Calculated properties

VCr3Ru4 (Im-3m) by PET-OMat-S (machine-learned potential) => VRH shear modulus G 67.15 GPa, Young's modulus (Voigt–Reuss–Hill average) 179.0 GPa, highest phonon frequency at q = 0 for the cell used in the calculation 251.3 1/cm, νH 0.333, polycrystalline longitudinal elastic wave velocity vl 5.322 km/s, shear sound speed (polycrystalline) 2.664 km/s
InBa₂O₄ (I4/mmm) by SevenNet-0 (machine-learned potential) => VRH shear modulus G 38.30 GPa, Young's modulus (Voigt–Reuss–Hill average) 99.76 GPa, elastic constant C11 131.2 GPa, elastic constant C12 49.37 GPa, elastic constant C13 59.49 GPa, elastic constant C33 165.7 GPa
AlAg₂AsS₄ (P1) by PET-MAD-S 1.6 (machine-learned potential) => VRH shear modulus G 13.01 GPa, Young's modulus (Voigt–Reuss–Hill average) 35.23 GPa, νH 0.353, polycrystalline longitudinal elastic wave velocity vl 3.698 km/s, shear sound speed (polycrystalline) 1.760 km/s, Debye temperature (elastic) 210.3 K
InAuPt (Imma) by PET-OMat-S (machine-learned potential) => VRH shear modulus G 43.91 GPa, Young's modulus (Voigt–Reuss–Hill average) 116.4 GPa, νH 0.325, polycrystalline longitudinal elastic wave velocity vl 3.608 km/s, shear sound speed (polycrystalline) 1.837 km/s, Debye temperature (elastic) 220.2 K
NaCaCdAs (F-43m) by DFT-PBEsol => VRH shear modulus G 22.57 GPa, Young's modulus (Voigt–Reuss–Hill average) 56.61 GPa, elastic constant C11 69.49 GPa, elastic constant C12 22.87 GPa, elastic constant C44 22.08 GPa, νH 0.254
V₂HfC₂ (R3̄m) by PET-OMAD-S (machine-learned potential) => VRH shear modulus G 111.1 GPa, Young's modulus (Voigt–Reuss–Hill average) 284.4 GPa, elastic constant C11 419.9 GPa, elastic constant C12 108.1 GPa, elastic constant C13 123.0 GPa, elastic constant C33 388.3 GPa
BaOCl (C2/m) by MACE-MPA-0+D3(BJ) (machine-learned potential) => VRH shear modulus G 11.72 GPa, Young's modulus (Voigt–Reuss–Hill average) 31.17 GPa, νH 0.329
AlGaMgS₃Te (P1) by DFT-PBEsol => VRH shear modulus G 19.17 GPa, Young's modulus (Voigt–Reuss–Hill average) 49.27 GPa, highest phonon frequency at q = 0 for the cell used in the calculation 430.5 1/cm, νH 0.285, polycrystalline longitudinal elastic wave velocity vl 4.340 km/s, shear sound speed (polycrystalline) 2.380 km/s
NiHfSrAs₂ (I4̄m2) by PET-OMat-S (machine-learned potential) => VRH shear modulus G 23.48 GPa, Young's modulus (Voigt–Reuss–Hill average) 62.88 GPa, elastic constant C11 114.8 GPa, elastic constant C12 50.00 GPa, elastic constant C13 46.08 GPa, elastic constant C33 81.18 GPa
Y4Cu3Ir (Im-3m) by PET-OMAD-S (machine-learned potential) => VRH shear modulus G 38.90 GPa, Young's modulus (Voigt–Reuss–Hill average) 101.7 GPa, highest phonon frequency at q = 0 for the cell used in the calculation 182.4 1/cm, energy of mixing ΔE_mix (reference states: YIr and YCu, both in space group Pm3̄m) -33.20 meV per atom, νH 0.307, polycrystalline longitudinal elastic wave velocity vl 4.247 km/s
Pd₃Nb₂ (Immm) by MACE-MPA-0 (machine-learned potential) => VRH shear modulus G 71.97 GPa, Young's modulus (Voigt–Reuss–Hill average) 190.3 GPa, νH 0.322, polycrystalline longitudinal elastic wave velocity vl 5.135 km/s, shear sound speed (polycrystalline) 2.629 km/s, Debye temperature (elastic) 347.2 K
fluorite-type CuAl₂ by PET-OMAD-S (machine-learned potential) => VRH shear modulus G 53.57 GPa, Young's modulus (Voigt–Reuss–Hill average) 136.1 GPa, ΔE (vs. I4/mcm phase) -4.61 meV per atom, νH 0.271, polycrystalline longitudinal elastic wave velocity vl 6.406 km/s, shear sound speed (polycrystalline) 3.592 km/s [experiment: CuAl2 (I4/mcm): shear modulus 41.4 GPa (4.2 K, ultrasonic pulse-echo), Poisson's ratio 0.34 (4.2 K, ultrasonic pulse-echo); CuAl2 (theta phase, I4/mcm): Young's modulus 109.9 GPa (4.2 K, pulse-echo-overlap ultrasound)]
Cr₃Rb₃Se₂S₄ (P1) by DFT-PBEsol => VRH shear modulus G 31.93 GPa, Young's modulus (Voigt–Reuss–Hill average) 80.36 GPa, highest phonon frequency at q = 0 for the cell used in the calculation 302.4 1/cm, highest spin moment of any atom 2.879 Bohr magnetons, energy of mixing ΔE_mix (reference states: RbCrSe₂ and RbCrS₂, both in space group R3m) 8.595 meV per atom, νH 0.259
CaSrNBr (P2/m) by PET-OMAD-S (machine-learned potential) => VRH shear modulus G 33.27 GPa, Young's modulus (Voigt–Reuss–Hill average) 82.06 GPa, highest phonon frequency at q = 0 for the cell used in the calculation 425.2 1/cm, energy of mixing ΔE_mix (reference states: Sr₂NBr and Ca₂NBr, both in space group R3̄m) 23.45 meV per atom, νH 0.233, polycrystalline longitudinal elastic wave velocity vl 4.777 km/s
Ti₂N₂O (I4/mmm) by PET-MAD-S 1.6 (machine-learned potential) => VRH shear modulus G 44.35 GPa, Young's modulus (Voigt–Reuss–Hill average) 121.9 GPa, elastic constant C11 192.0 GPa, elastic constant C12 168.1 GPa, elastic constant C13 116.0 GPa, elastic constant C33 275.4 GPa
Al₃Rh (P6₃/mmc) by PET-OMat-S (machine-learned potential) => VRH shear modulus G 51.51 GPa, Young's modulus (Voigt–Reuss–Hill average) 136.6 GPa, elastic constant C11 218.7 GPa, elastic constant C12 136.8 GPa, elastic constant C13 51.07 GPa, elastic constant C33 262.7 GPa